{"compound": "BaPtGa intermetallic", "space_group": "P213", "method": "r²SCAN", "unit-cell parameter a [Å]": 6.873, "D_calc [g cm⁻³]": 8.228, "mean distance to the closest neighbouring atom [Å]": 2.689, "shortest interatomic distance d_min [Å]": 2.477}
{"compound": "W4Mo3CrC8", "space_group": "Amm2", "method": "r²SCAN", "unit-cell parameter a [Å]": 2.808, "b-axis lattice constant [Å]": 5.784, "unit cell dimension c [Å]": 19.99}
{"compound": "nickel silicide (NiSi)", "system": "(001) surface slab, thickness t ≈ 8 Å", "method": "PBEsol", "unit-cell parameter a [Å]": 3.376, "b-axis lattice constant [Å]": 5.082, "mean distance to the closest neighbouring atom [Å]": 2.251, "geometric thickness (center to center of the outermost atoms) [Å]": 6.711}
{"compound": "LaCuS2", "space_group": "P21/c", "method": "r²SCAN", "unit-cell parameter a [Å]": 6.618, "b-axis lattice constant [Å]": 7.310, "unit cell dimension c [Å]": 6.929, "angle between the a and c axes of the conventional cell [°]": 98.06, "observed": "a = 6.619, b = 7.31, c = 6.926 Å (diffraction, on the paper's own axes)"}
{"compound": "iridium cobalt germanide (IrCoGe2)", "space_group": "Fm-3m", "system": "Si_Ge center, site fraction 1/16", "method": "r²SCAN", "unit-cell parameter a [Å]": 6.018, "average distance from the dopant site to its 8 nearest neighbors [Å]": 2.539, "ΔV_atom/V_atom [%]": -0.610}
{"compound": "MgSiO3", "space_group": "Imm2", "method": "r²SCAN", "unit-cell parameter a [Å]": 2.795, "b-axis lattice constant [Å]": 10.55, "unit cell dimension c [Å]": 5.820}
{"compound": "SnPtS2Te2", "space_group": "Imm2", "system": "Sb_Te center (next to 2 Pt and 1 Sn), site fraction 1/8", "method": "r²SCAN", "unit-cell parameter a [Å]": 7.536, "b-axis lattice constant [Å]": 7.983, "unit cell dimension c [Å]": 10.63, "average distance from the dopant site to its 3 nearest neighbors [Å]": 2.719, "ΔV_atom/V_atom [%]": -0.133}
{"compound": "ordered PbS0.25Te0.75", "space_group": "P-1", "method": "r²SCAN", "unit-cell parameter a [Å]": 4.523, "b-axis lattice constant [Å]": 7.817, "unit cell dimension c [Å]": 7.830, "D_calc [g cm⁻³]": 7.909, "mean distance to the closest neighbouring atom [Å]": 3.125, "average nearest-neighbor distance around S (CN = 6) [Å]": 3.055}
{"compound": "scandium aluminum gallium oxide (ScAl2GaO6)", "space_group": "R3", "system": "Zn_Al center (site 2 of 2), site fraction 1/8", "method": "r²SCAN", "unit-cell parameter a [Å]": 4.998, "unit cell dimension c [Å]": 13.49, "average distance from the dopant site to its 6 nearest neighbors [Å]": 2.087, "ΔV_atom/V_atom [%]": 1.568}
{"compound": "VMnFeAl intermetallic", "space_group": "F-43m", "system": "Ge_Al center, site fraction 1/8", "method": "PBEsol", "unit-cell parameter a [Å]": 5.681, "average distance from the dopant site to its 8 nearest neighbors [Å]": 2.455, "ΔV_atom/V_atom [%]": -0.302}
{"compound": "TaP", "space_group": "I41md", "system": "B substituting for P, 1 in 18", "method": "r²SCAN", "unit-cell parameter a [Å]": 3.315, "unit cell dimension c [Å]": 11.34, "average distance from the dopant site to its 6 nearest neighbors [Å]": 2.438, "ΔV_atom/V_atom [%]": -1.068}
{"compound": "HfPd5Zn intermetallic", "space_group": "P4/mmm", "method": "r²SCAN", "unit-cell parameter a [Å]": 4.034, "unit cell dimension c [Å]": 6.900}